First-principles data

SOGGA11 predicts that B7As3Sb4 in R3 (remark: doubtful: it includes the strain energy of another functional's geometry) has an energy of formation of 0.23 eV per atom.
GGA-PBEsol gives rhombohedral Cu₃Se₂ in R32, rhombohedral (pressurized to 12 GPa) a volume of 14.5 Å³ per atom. Measurements on Cu3Se2 (P-421m) at ambient pressure find a volume of 17.54 Å³/atom (diffraction).
LDA gives C8H7SbO2 in P21 a mean electron mass of 2.02 electron masses.
HSE predicts that tetragonal AlMg₂Pd in P4/mmm, tetragonal (-2.4% uniaxial deformation along [100]) has a density of states within about 0.2 eV of the Fermi level of 0.276 states/eV per atom and a mean Fermi velocity of 11.21 10⁵ m/s.